compound, space group, case, method, remark, result, observed
body-centered cubic molybdenum, -, -, DFT (PBE), -, c44 102.3 GPa; Drude plasma energy ħω_p averaged over directions 8.519 eV; orientationally averaged ρλ figure of merit 6.098 10⁻¹⁶ Ω m²; νH 0.300; polycrystalline P-wave velocity 6.454 km s⁻¹; transverse sound velocity vt of the polycrystalline aggregate 3.452 km s⁻¹, "C44 109 GPa (single crystal, 293 K), plasma energy 7.5 eV, Poisson's ratio 0.32 (bcc, 298 K), longitudinal speed of sound 6.44 km/s (polycrystal), transverse speed of sound 3505 m/s (293 K); Mo (Im-3m): product of resistivity and mean free path 7.7 10⁻¹⁶ Ω m² (film, 295 K, by Fuchs' model, Fuchs-Sondheimer fit of resistivity against thickness)"
fcc Ir, Fm-3m, -, DFT (PBE), -, c44 255.1 GPa; νH 0.246; polycrystalline P-wave velocity 5.307 km s⁻¹; transverse sound velocity vt of the polycrystalline aggregate 3.081 km s⁻¹; θD^el 417.0 K, "C44 256 GPa (fcc, 298 K), Poisson's ratio 0.26 (fcc, 298 K, annealed), longitudinal speed of sound 5.38 km/s (298 K), transverse speed of sound 3.042 km/s (polycrystal, 293 K), Debye temperature 420 K (low-temperature value)"
lanthanum lutetium oxide, #156, -, DFT (r2SCAN), -, c44 69.07 GPa, -
LuSr2VO6, #123, -, PET-MAD-S 1.6 (machine-learned potential), -, c44 54.64 GPa; νH 0.252; polycrystalline P-wave velocity 6.278 km s⁻¹; transverse sound velocity vt of the polycrystalline aggregate 3.614 km s⁻¹; θD^el 506.5 K, -
copper indium ditelluride, #156, -, PET-MAD-S 1.6 (machine-learned potential), -, c44 11.76 GPa; νH 0.332; polycrystalline P-wave velocity 3.381 km s⁻¹; transverse sound velocity vt of the polycrystalline aggregate 1.697 km s⁻¹; θD^el 181.9 K, "CuInTe2 (I-42d): longitudinal speed of sound 3.52 km/s (at room temperature, by ultrasonic pulse-echo, on a polycrystal), transverse speed of sound 1.853 km/s (polycrystal, 295 K, ultrasonic pulse-echo), Debye temperature 191.4 K (low-temperature limit); CuInTe2 (I-42d): Poisson's ratio 0.313"
wurtzite indium mononitride, -, -, GFN1-xTB (tight binding), -, "c44 22.86 GPa; νH 0.335; hardness (Vickers, empirical estimate) 4.312 GPa; polycrystalline P-wave velocity 4.325 km s⁻¹; transverse sound velocity vt of the polycrystalline aggregate 2.156 km s⁻¹; θD^el 277.9 K", "Vickers hardness 11.2 GPa, Debye temperature 660 K (calorimetric, fit over narrow temperature range, heat capacity Debye fit); InN (P63mc): C44 55 GPa (film, grazing-incidence inelastic x-ray scattering)"
FeCo2Ni, P4/mmm, -, EAM (force field), -, c44 104.9 GPa, -
rock-salt lanthanum monoselenide, #225, -, DFT (PBE), -, c44 17.19 GPa, -
MnFeCoNi9, #99, -, PET-OMat-S (machine-learned potential), -, c44 131.1 GPa; νH 0.276; polycrystalline P-wave velocity 5.845 km s⁻¹; transverse sound velocity vt of the polycrystalline aggregate 3.254 km s⁻¹; θD^el 484.4 K, -
IrCo2Si6, #164, -, MACE-MPA-0 (machine-learned potential), -, c44 51.16 GPa, -
PbGe7, #156, -, PET-OMAD-S (machine-learned potential), -, c44 24.45 GPa, -
TlRbNiF4, I4mm, -, PET-OMat-S (machine-learned potential), -, c44 8.67 GPa, -
BiRuO3, #161, at 5 gigapascals, CHGNet 0.3.0 (machine-learned potential), -, c44 36.56 GPa; νH 0.430; polycrystalline P-wave velocity 4.803 km s⁻¹; transverse sound velocity vt of the polycrystalline aggregate 1.678 km s⁻¹; θD^el 246.1 K, -
PtCd2, #225, using the PtGa2 cell parameters, DFT (PBE), -, c44 0.72 GPa, -
DyFePd4, #187, -, PET-OMat-S (machine-learned potential), -, c44 35.31 GPa; νH 0.354; polycrystalline P-wave velocity 4.283 km s⁻¹; transverse sound velocity vt of the polycrystalline aggregate 2.038 km s⁻¹; θD^el 262.0 K, -
hexagonal GaTe, P63/mmc, -, PBE+D3(BJ), -, c44 10.72 GPa; νH 0.236; DOS near EF (about ±0.2 eV) 0.016 states/eV per atom, -
LaIn2N3, #164, -, PET-OMAD-S (machine-learned potential), -, c44 75.59 GPa; νH 0.233; polycrystalline P-wave velocity 5.898 km s⁻¹; transverse sound velocity vt of the polycrystalline aggregate 3.480 km s⁻¹; θD^el 474.0 K, -
ordered PbS0.5Se0.5, #166, using the Sn2SSe cell parameters, PET-MAD-S 1.6 (machine-learned potential), -, c44 53.53 GPa; νH 0.323; polycrystalline P-wave velocity 3.613 km s⁻¹; transverse sound velocity vt of the polycrystalline aggregate 1.846 km s⁻¹; θD^el 207.7 K, -
ordered GaTe0.5Se0.25S0.25, #156, -, SevenNet-l3i5+D3(BJ) (machine-learned potential), -, c44 5.96 GPa; νH 0.338, -
fluorite-type Al2Cu, -, -, DFT (PBEsol), -, c44 65.20 GPa; νH 0.262; polycrystalline P-wave velocity 6.630 km s⁻¹; transverse sound velocity vt of the polycrystalline aggregate 3.768 km s⁻¹; θD^el 497.6 K, "Al2Cu (I4/mcm): Poisson's ratio 0.34 (4.2 K, ultrasonic pulse-echo), Debye temperature 402 K (single crystal, from elastic constants, pulse-echo-overlap elastic constants at 4.2 K)"
ordered HgSe0.5Te0.5, #156, using the Cd2SeTe cell parameters, Stillinger-Weber (force field), -, c44 14.61 GPa; νH 0.346; polycrystalline P-wave velocity 2.881 km s⁻¹; transverse sound velocity vt of the polycrystalline aggregate 1.396 km s⁻¹; θD^el 149.2 K, -
In6GaSb2As5, #160, -, PET-MAD-S 1.6 (machine-learned potential), -, "c44 21.77 GPa; νH 0.298; hardness (Vickers, empirical estimate) 3.638 GPa; polycrystalline P-wave velocity 3.881 km s⁻¹; transverse sound velocity vt of the polycrystalline aggregate 2.083 km s⁻¹; θD^el 224.3 K", -
ordered Ge0.7Si0.3, #160, -, SevenNet-l3i5 (machine-learned potential), -, c44 31.30 GPa, -
CdMn3Se4, #156, -, MACE-MPA-0 (machine-learned potential), -, c44 12.01 GPa; νH 0.356; polycrystalline P-wave velocity 3.660 km s⁻¹; transverse sound velocity vt of the polycrystalline aggregate 1.730 km s⁻¹; θD^el 192.0 K, -
HfSiC2, P-4m2, -, r²SCAN+rVV10, -, c44 26.74 GPa; νH 0.380; polycrystalline P-wave velocity 5.759 km s⁻¹; transverse sound velocity vt of the polycrystalline aggregate 2.538 km s⁻¹; θD^el 362.8 K, -
TiNbCuAl5, #123, -, PET-MAD-S 1.6 (machine-learned potential), -, c44 87.25 GPa; νH 0.200; polycrystalline P-wave velocity 7.079 km s⁻¹; transverse sound velocity vt of the polycrystalline aggregate 4.336 km s⁻¹; θD^el 573.6 K, -
Sb, Pm-3m, at 0.5 GPa, DFT (r2SCAN), -, c44 13.31 GPa, -
Zn4SeTe3, R3m, -, PET-MAD-S 1.6 (machine-learned potential), -, c44 22.63 GPa, -
ordered W0.5Mo0.5SSe, #187, -, SevenNet-l3i5+D3(BJ) (machine-learned potential), -, c44 7.72 GPa, -
In8P3NAs4, #160, -, DFT (PBEsol), doubtful, "c44 24.24 GPa; νH 0.306; hardness (Vickers, empirical estimate) 4.283 GPa; polycrystalline P-wave velocity 4.323 km s⁻¹; transverse sound velocity vt of the polycrystalline aggregate 2.284 km s⁻¹; θD^el 258.9 K", -
LiBiZr2O6, #146, -, SevenNet-0 (machine-learned potential), -, c44 38.91 GPa; νH 0.286; polycrystalline P-wave velocity 4.913 km s⁻¹; transverse sound velocity vt of the polycrystalline aggregate 2.691 km s⁻¹; θD^el 373.7 K, -
hexagonal-diamond germanium, -, -, PET-MAD-S 1.6 (machine-learned potential), -, c44 30.93 GPa, -